Calculated properties

| Crystal | Space group | System | Theory | Result | experimental value |
|---|---|---|---|---|---|
| MoCuBr6 | R-3 | - | r2SCAN+U+rVV10 | E_form -0.50 eV atom⁻¹ | - |
| SnSi2S6 | C2/c | - | r2SCAN | energy spacing of the two uppermost valence bands 0.19 eV | - |
| M′-type TaNdO4 | - | - | r2SCAN shifted to the HSE06 gap | refractive index in the long-wavelength limit 2.04; electronic part of the relative permittivity (εel) 4.14; index of refraction at 589 nm 2.07; optical birefringence (λ → ∞) 0.122; Δn(589 nm) 0.133; Abbe no. 42 | TaNdO4 (M-type fergusonite, I2/a, C2/c): electronic permittivity = 4.57 (ceramic, 300 K, infrared reflectivity fit) |
| NaLiPuCl5 | C2/c | - | r2SCAN+rVV10 shifted to the HSE06 gap | E_onset (direct absorption, α = 1/μm) 3.55 eV; calculated absorption onset relative to the band gap 0.04 eV; E_onset (direct absorption, α = 10/μm) 6.19 eV; α_direct at λ = 589 nm 0.00 per μm; photovoltaic efficiency limit of a 0.5 μm film from direct optical transitions 0.7 % | - |
| Ru6FeTa5 | Immm | Ru-99 Mossbauer data | r2SCAN | ⟨δ⟩ relative to Ru metal -0.03 mm/s | - |
| BaSnH2Cl8 | P-1 | - | r2SCAN+rVV10 | average QTAIM charge of Ba 1.66 e; average QTAIM charge of Sn 2.14 e; average QTAIM charge of H 0.40 e; average QTAIM charge of Cl -0.57 e | - |
| C19H16FN3O | P-1 | - | r2SCAN+rVV10 | me*[100] 5.2 m0; electron effective mass at 11° from the normal to the ab plane 37 m0 | - |
| Pt4Pd3Nb2 | C2/m | - | r2SCAN | CIELAB lightness L* 80; CIELAB a* 1; CIE b* -2; CIELAB chroma C* 3 | - |
| NiPbTl2O6 | C2 | - | HSE06 | calculated direct band gap 0.36 eV | - |
| TlAtCl4 | Fddd | - | r2SCAN+rVV10 | average QTAIM charge of Tl 0.79 e; average QTAIM charge of At 1.38 e; average QTAIM charge of Cl -0.54 e | - |
| Zn2Cu2Sc | I4/mmm | - | r2SCAN | average QTAIM charge of Sc 1.62 e; average QTAIM charge of Cu -0.78 e; average QTAIM charge of Zn -0.03 e | - |
| ZrHfC | C2/m | - | r2SCAN | real part of the dielectric function at 633 nm 2.8; imaginary dielectric function ε2(633 nm) 13 | - |
| Cu2FeIrO4 | P-3m1 | - | r2SCAN+U | electron effective mass 19.00 m0 | - |
| C2H6NaO3PSe | P21/c | - | r2SCAN+rVV10 | energy above the convex hull 128 meV/atom; cohesive energy 4.12 eV atom⁻¹; volumetric mass density 2.24 g cm⁻³ | - |
| Sr2CrSbO6 | I4/m | - | r2SCAN+U | average QTAIM charge of Sr 1.63 e; average QTAIM charge of Cr 1.92 e; average QTAIM charge of Sb 3.09 e; average QTAIM charge of O -1.38 e | - |
| C15H8Cl5NO | P-1 | - | HSE06 | calculated Eg 3.79 eV | - |